DFT results

| Compound | Space group | Case | Functional | Result | measured |
|---|---|---|---|---|---|
| Hf2FeIr | Fm-3m | Co substituting for Fe, 1 in 8 | r²SCAN | lattice parameter along the a axis 6.431 Å; mean distance between the dopant and its 8 nearest neighbours 2.796 Å; relative change in volume per atom 0.067 % | - |
| TiRh2Al | I4/mmm | - | r²SCAN | lattice parameter along the a axis 4.133 Å; unit-cell parameter c 6.569 Å; volumetric mass density 8.308 g/cm³; average nearest-neighbor distance 2.639 Å; minimum atomic pair distance r_min 2.639 Å | - |
| Sc2Ge2Te5 | R3m | - | r2SCAN+rVV10 | lattice parameter along the a axis 4.082 Å; unit-cell parameter c 54.27 Å | - |
| CuIn4AlSe8 | P-42m | S replacing Se (S_Se) (next to 1 Cu and 2 In), 1 in 16 | r²SCAN | lattice parameter along the a axis 5.820 Å; unit-cell parameter c 11.28 Å; mean distance between the dopant and its 3 nearest neighbours 2.403 Å; relative change in volume per atom -0.796 % | - |
| Y3IrNi2Al3 | P-62m | - | r²SCAN | lattice parameter along the a axis 7.030 Å; unit-cell parameter c 3.909 Å; volumetric mass density 6.523 g/cm³; average nearest-neighbor distance 2.710 Å; minimum atomic pair distance r_min 2.575 Å | - |
| Ag2HgSnSe4 | Pmn21 | Bi substituting for Ag, 1 in 8 | r²SCAN | lattice parameter along the a axis 8.448 Å; b-axis length 7.455 Å; unit-cell parameter c 7.255 Å; mean distance between the dopant and its 4 nearest neighbours 2.838 Å; relative change in volume per atom 1.274 % | - |
| LaIrSn | P31m | Zn replacing Sn (Zn_Sn), 1 in 9 | r²SCAN | lattice parameter along the a axis 7.479 Å; unit-cell parameter c 4.247 Å; mean distance between the dopant and its 12 nearest neighbours 3.157 Å; relative change in volume per atom -0.803 % | - |
| Ti2VTa2C5 | Cm | - | r²SCAN | lattice parameter along the a axis 5.337 Å; b-axis length 3.087 Å; unit-cell parameter c 12.64 Å; volumetric mass density 9.157 g/cm³; average nearest-neighbor distance 2.164 Å; mean interatomic distance between titanium and its 6 nearest neighbouring atoms 2.174 Å | - |
| CaOBr | - | two-dimensional crystal | HSE | lattice parameter along the a axis 4.443 Å; b-axis length 6.369 Å; thickness excluding van der Waals radii 6.082 Å | - |
| Pd2NiSn | P4/mmm | - | GGA-PBEsol | lattice parameter along the a axis 3.892 Å; unit-cell parameter c 3.881 Å; volumetric mass density 11.03 g/cm³; average nearest-neighbor distance 2.748 Å; mean interatomic distance between nickel and its 12 nearest neighbouring atoms 2.749 Å | - |
| anti-ThCr2Si2-type La2BiO2 | - | - | GGA-PBEsol | lattice parameter along the a axis 4.032 Å; unit-cell parameter c 14.07 Å | a = 4.084 Å (powder) |
| Mg3PdZn | - | (110) film, about 9 Å thick (on the ordered crystal's own axes) | GGA-PBEsol | lattice parameter along the a axis 5.685 Å; b-axis length 7.099 Å; average nearest-neighbor distance 2.679 Å; thickness excluding van der Waals radii 7.287 Å | - |
| Co3NiSi8 | C2/m | - | GGA-PBEsol | lattice parameter along the a axis 6.513 Å; b-axis length 3.760 Å; unit-cell parameter c 12.51 Å | - |
| CdHg3Zn2Te6 | Pm | Se replacing Te (Se_Te) (site 3 of 6), 1 in 12 | r²SCAN | lattice parameter along the a axis 7.830 Å; b-axis length 4.504 Å; unit-cell parameter c 11.05 Å; mean distance between the dopant and its 4 nearest neighbours 2.673 Å; relative change in volume per atom -1.483 % | - |
| CuAlSeTe | Cc | - | r²SCAN | lattice parameter along the a axis 8.225 Å; b-axis length 8.225 Å; unit-cell parameter c 7.033 Å; volumetric mass density 5.062 g/cm³; average nearest-neighbor distance 2.462 Å; angle between the a and c axes of the conventional cell 125.0 degrees | - |
| Cd3ZnSe4 | Pmm2 | - | r²SCAN | lattice parameter along the a axis 4.235 Å; b-axis length 8.513 Å; unit-cell parameter c 6.032 Å | - |